Computed values

1. Zr₃InN (zirconium indium nitride) (Pm3̄m, #221): DFT-r2SCAN volume 18.3 Å³/atom
2. AgAsNa₂S₄ (I4̄, #82): r2SCAN+D3(BJ) volume 22.5 Å³/atom
3. Sr2Sc3InO8 (Cm): DFT-PBEsol volume 12.6 Å³/atom
4. In4PAs2Sb (P-4m2): DFT-PBEsol volume 29.0 Å³/atom
5. Hf-Au-In compound HfAuIn (F4̄3m, #216), (001) in-plane biaxial strain of +1%: DFT-r2SCAN volume 22.3 Å³/atom
6. Ga2AlPTe3 (Cm): DFT-PBEsol volume 27.1 Å³/atom
7. AgCuAl₂Te₄ (silver copper aluminum telluride) (I4̄2m, #121): DFT-HSE06 volume 29.1 Å³/atom
8. GaIn₅P₄Sb₂ (C222, #21), uniaxial strain ε = +0.5% along [010]: DFT-PBEsol volume 27.2 Å³/atom
9. Sr-In compound Sr₃In (P4/mmm, #123): vdW-DF2 volume 44.1 Å³/atom
10. Ba₂ScAuO₆ (barium scandium gold oxide) (Fm3̄m, #225): DFT-PBEsol volume 13.5 Å³/atom
11. RuO2 (P42/mnm), +1.5% uniaxial strain along [100]: r2SCAN+SOC volume 10.4 Å³/atom [experiment: unstrained RuO2 (P42/mnm): volume 10.45 Å³/atom (diffraction)]
12. PdAuZn (Cm), -0.75% biaxial strain in the (001) plane: DFT-r2SCAN volume 15.2 Å³/atom
13. BaSi₂ (barium silicide) (P6/mmm, #191), (112̄0) in-plane biaxial strain of -1%: DFT-HSE06 volume 24.7 Å³/atom [experiment: unstrained BaSi2 (P6/mmm): volume 26.87 Å³/atom (diffraction)]
14. CNTaV₃ (Cm, #8): DFT-r2SCAN volume 11.4 Å³/atom
15. KCa₂InCl₆ (potassium calcium indium chloride) (R3, #146): MACE-MPA-0 (machine-learned potential) volume 30.9 Å³/atom
16. Ba₄PSb (Cmcm, #63): DFT-HSE06 volume 39.8 Å³/atom